Compound; Symmetry; Theory; Remark; Result; lab value
triclinic SrAlH4Cl; P-1; r²SCAN; -; calculated smallest direct gap 5.33 eV; -
rhombohedral calcium monouranate; -; r²SCAN; -; calculated smallest direct gap 2.76 eV; -
rhombohedral PbCd2TiO6; R3; HSE; -; calculated smallest direct gap 2.64 eV; -
delafossite copper tantalum nitride; -; HSE; -; calculated smallest direct gap 1.73 eV; -
orthorhombic La2Pr2O4Se3; Amm2; HSE; 4f levels left out; calculated smallest direct gap 2.38 eV; -
monoclinic Bi(IO3)2Cl; C2; vdW-DF3-opt2; -; calculated smallest direct gap 3.02 eV; -
tetragonal SrCdSnS4; I-4; HSE; -; calculated smallest direct gap 3.20 eV; -
CaBe2N2; I4/mcm; HSE; -; calculated smallest direct gap 3.79 eV; -
ZnBe2N2; P-3m1; HSE; -; "calculated smallest direct gap 5.11 eV; crystal density 4.85 g/cm³; E_hull (compound itself excluded from the hull) 102 meV atom⁻¹"; -
rhombohedral Pr3ZnPO4; R-3m; HSE; 4f levels left out; calculated smallest direct gap 2.52 eV; -
tetragonal Ca2PCl; I4_1/amd; HSE; -; calculated smallest direct gap 2.17 eV; -
rhombohedral stannous iodide; R-3m; HSE; -; calculated smallest direct gap 2.32 eV; SnI2 (layered 2H-PbI2 type (1T) monolayer, P-3m1): band gap 2.94 eV (monolayer, film, scanning tunnelling spectroscopy)
monoclinic Cs3ScICl5; Cc; HSE; -; calculated smallest direct gap 4.78 eV; -
trigonal SnGeO3; P-31c; HSE06+D3; -; "calculated smallest direct gap 3.84 eV; crystal density 5.60 g/cm³; E_hull (compound itself excluded from the hull) 20 meV atom⁻¹"; -
orthorhombic Be9Te6Se2Br2; Pmm2; HSE; -; calculated smallest direct gap 2.53 eV; -
trigonal NaYCl4; P3; r2SCAN+rVV10; -; calculated smallest direct gap 4.90 eV; -
Cs2SiS3; C2/m; HSE; -; calculated smallest direct gap 4.10 eV; -
rhombohedral Na3Ag3Bi2; R-3m; HSE; -; calculated smallest direct gap 0.70 eV; -
cubic CsAlTiO4; F-43m; r²SCAN; -; calculated smallest direct gap 5.11 eV; -
rhombohedral cadmium diiodide; R-3m; HSE; -; calculated smallest direct gap 3.39 eV; CdI2 (P63mc): smallest direct gap 3.8 eV (at an unstated temperature, by optical reflectivity, on a single crystal)
orthorhombic Ga2AlP3; Cmc2_1; HSE; -; calculated smallest direct gap 2.51 eV; -
tetragonal BeAl2Te4; I-42m; HSE06+D3; -; "calculated smallest direct gap 2.42 eV; crystal density 4.98 g/cm³; E_hull (compound itself excluded from the hull) -10 meV atom⁻¹"; -
calcium ferrite-type NaScTiO4; -; HSE; -; calculated smallest direct gap 4.25 eV; -
NaAs4O6Cl; P6/mmm; HSE; -; calculated smallest direct gap 4.69 eV; -
CaO2; C2/c; r²SCAN; -; calculated smallest direct gap 4.22 eV; -
orthorhombic pentalithium aluminate; Ccc2; r²SCAN; -; calculated smallest direct gap 5.69 eV; -
monoclinic PbCdF4; P2/c; r²SCAN; -; calculated smallest direct gap 3.67 eV; -
cubic pyrochlore cadmium niobate; -; r²SCAN; -; calculated smallest direct gap 3.01 eV; -
Na2MoO4; Cmcm; GGA-PBEsol; -; calculated smallest direct gap 4.49 eV; Na2MoO4 (Fd-3m): optical gap 4.57 eV (absorption edge from [F(R)hv]^2 plot, UV-Vis diffuse reflectance)
cubic dipotassium hexafluoronickelate; Fm-3m; r2SCANh; -; "calculated smallest direct gap 4.04 eV; crystal density 3.22 g/cm³"; -
calcite-type aluminium orthoborate; R-3c; HSE; -; calculated smallest direct gap 8.06 eV; -
orthorhombic ScAl2N3; Cmc2_1; HSE; -; calculated smallest direct gap 4.18 eV; -